Computed values

GGA-PBE run on CsCl-type LiAg in Pm-3m finished: net magnetization = 0.00 Bohr magnetons per atom
r²SCAN run on PbSnF4 in P21 finished: net magnetization = 0.00 Bohr magnetons per atom
GGA-PBE run on BaEr2O4 (barium erbium oxide) in Fd-3m finished: ΔE_f = -3.31 eV per atom
r2SCAN+rVV10 run on Rb2PbMgCl6 (rubidium lead magnesium chloride) in Fm-3m finished: computed electronic band gap = 4.33 eV
r²SCAN run on MgTaNb intermetallic in P4/nmm finished: net magnetization = 0.00 Bohr magnetons per atom
HSE run on Sr4BiBr5 (strontium bismuth bromide) in Immm finished: computed electronic band gap = 1.80 eV
r2SCAN+rVV10 run on AgBiP2Se6 in P-31c finished: ΔE_f = -0.24 eV per atom
r²SCAN run on Ba3Nb5O10 in I4mm finished: ΔE_f = -2.82 eV per atom
r²SCAN run on ordered Rb1.5K0.5Se in R-3m finished: net magnetization = 0.00 Bohr magnetons per atom
DD-r2SCANH with spin-orbit coupling run on Cs3Sr2Cl7 (cesium strontium chloride) in I4/mmm finished: computed electronic band gap = 8.45 eV
r²SCAN run on Ti5SiTe2 in I4/mcm finished: net magnetization = 0.00 Bohr magnetons per atom
r²SCAN run on Eu2PH in R-3m finished: average volume per atom = 23.1 Å3/atom
r2SCAN+U run on LiFe(TeO3)2 in P3 finished: crystal density = 4.88 g/cm³
GGA-PBE run on Tm5Ag12In3 intermetallic in R-3m (remark: 4f moments left out) finished: net magnetization = 0.00 Bohr magnetons per atom
r2SCAN+rVV10 run on rock-salt SnS finished: shear modulus = 34 GPa, Young's modulus = 86 GPa [lab value: SnS (Pnma): shear modulus = 23.1 GPa (at room temperature, from the speeds of sound, on a sintered polycrystal), Young's modulus = 39.6 GPa (ultrasonic pulse echo)]
r2SCAN+rVV10 run on TlInS2-II finished: ΔE_f = -0.71 eV per atom
r²SCAN run on Li6O3(O2)5 in Pm finished: average volume per atom = 9.6 Å3/atom
r2SCAN+U run on Cr2VMoO8 in Imm2 finished: average volume per atom = 10.2 Å3/atom
r²SCAN run on Th2Ir5B4 in Fmmm finished: net magnetization = 0.00 Bohr magnetons per atom
GGA-PBEsol run on rock-salt ZrC finished: net magnetization = 0.00 Bohr magnetons per atom
r²SCAN run on SrCu2PdO4 in P42/mmc finished: average volume per atom = 11.7 Å3/atom
r²SCAN run on Li3CrH3O in Immm finished: average volume per atom = 8.0 Å3/atom
r2SCAN+rVV10 run on BaAuO2Br in Ama2 finished: crystal density = 6.85 g/cm³, ΔE vs. competing phases = 273 meV per atom, cohesive energy = 4.02 eV per atom
r²SCAN run on LiOsO3 (lithium osmium oxide) in Pnma finished: average volume per atom = 9.7 Å3/atom
GGA-PBE run on CuS2 in Pnnm finished: crystal density = 4.23 g/cm³, cohesive energy = 3.32 eV per atom, N(E_F) = 0.44 per eV per atom [lab value: CuS2 (pyrite type, Pa-3): density = 4.24 g/cm³]
GGA-PBE run on RbTlTe2 (rubidium thallium telluride) in I4/mcm finished: average volume per atom = 39.4 Å3/atom
r2SCAN+U run on NaTi2O4 (sodium titanium oxide) in P2/m finished: crystal density = 3.49 g/cm³, ΔE vs. competing phases = 51 meV per atom
r2SCAN+U run on VReCl6 (vanadium rhenium chloride) in P-31m finished: average volume per atom = 27.5 Å3/atom
HSEsol run on Sr3Zr3Se2S4 in P-62m finished: net magnetization = 0.00 Bohr magnetons per atom
HSE run on Li2MnO2 (lithium manganese oxide) in I212121 finished: maximum local magnetic moment = 3.92 μ_B, magnetisation μ_0M = 0.00 T, energy of the lowest non-ferromagnetic order relative to the ferromagnetic state = -192 meV per magnetic atom
r2SCAN+rVV10 run on ordered Cs0.5Rb0.5CrCl3 in P4/mmm finished: net magnetization = 0.80 Bohr magnetons per atom
HSE run on LiCaAlF6 in R3 finished: net magnetization = 0.00 Bohr magnetons per atom